crystal & symmetry & system & method & V/N [Å³ per atom] & lab value \\
\hline
ScBiSe$_2$Te & R3m, #160 & - & PET-OMat-S+D3(BJ) (machine-learned potential) & 27.1 & - \\
ordered Hg$_{0.5}$Zn$_{0.5}$S$_{0.75}$Se$_{0.25}$ & P3m1, #156 & - & r²SCAN & 23.5 & - \\
rock-salt KBr & Fm-3m & - & GGA-PBE & 37.7 & volume = 35.94 Å³/atom (diffraction) \\
ordered In$_{0.5}$Ga$_{0.25}$Al$_{0.25}$N & Cm, #8 & biaxially strained by +0.8% in the (001) plane & PET-OMat-S (machine-learned potential) & 13.6 & - \\
fcc titanium & - & - & GGA-PBEsol & 16.8 & Ti (P63/mmc): volume = 17.66 Å³/atom (diffraction) \\
Ni$_2$AuIn$_2$ & P3m1, #156 & - & PET-OMat-S (machine-learned potential) & 17.4 & - \\
Nb$_3$Mo$_3$PtAl & Pmm2, #25 & - & PET-OMat-S (machine-learned potential) & 16.6 & - \\
ordered Hf$_{0.75}$Zr$_{0.25}$N & Imm2, #44 & - & GGA-PBE & 11.8 & - \\
MoO$_2$Se & P4/mmm, #123 & under 10 GPa & PET-OMat-S (machine-learned potential) & 17.0 & - \\
Ag3Pt & Pm-3m & +2.25% biaxial strain in the (001) plane & EAM (force field) & 16.2 & - \\
ordered Na$_{0.5}$Li$_{0.5}$Ta$_{0.5}$Nb$_{0.5}$O$_3$ & R3, #146 & +0.5% axial strain in the [1$\bar{1}$00] direction & GGA-PBE & 11.7 & - \\
IrCu3Al8 & C222 & +3% biaxial strain in the (010) plane & PET-OMAD-S (machine-learned potential) & 15.2 & - \\
LiAgH$_2$ & Pmn2$_1$, #31 & - & DFT-LDA & 9.6 & - \\
HfVO$_4$ & Cmmm, #65 & - & GGA-PBEsol & 11.0 & - \\
Ti2MoAlC2 & P63mc & at 5 GPa & PET-OMAD-S (machine-learned potential) & 11.8 & - \\
rock salt zirconium nitride & - & - & r²SCAN & 12.1 & volume = 11.99 Å³/atom (diffraction) \\
ScAlNb$_2$O$_8$ & C222, #21 & biaxially strained by +3.6% in the (010) plane & PET-OMat-S (machine-learned potential) & 13.1 & - \\
Sn$_2$CGe & Pm, #6 & under 6 GPa & GGA-PBEsol & 17.8 & - \\
TaNbCN & Pm, #6 & +1.5% axial strain in the [100] direction & GGA-PBE & 13.8 & - \\
In$_2$PBr & Ima2, #46 & - & GGA-PBEsol & 26.6 & - \\
ordered Sc$_{0.25}$In$_{0.25}$Al$_{0.25}$Ga$_{0.25}$N & Imma, #74 & - & GGA-PBEsol & 10.4 & - \\
Hf$_3$NbC$_2$N$_2$ & Cm, #8 & - & GGA-PBE & 11.8 & - \\
SnMgO2 & Cm & - & DFT-LDA & 16.5 & - \\
AlB2-type VB2 & P6/mmm & -3% biaxial strain in the (0001) plane & GGA-PBEsol & 7.3 & unstrained VB2 (P6/mmm): volume = 7.82 Å³/atom (diffraction) \\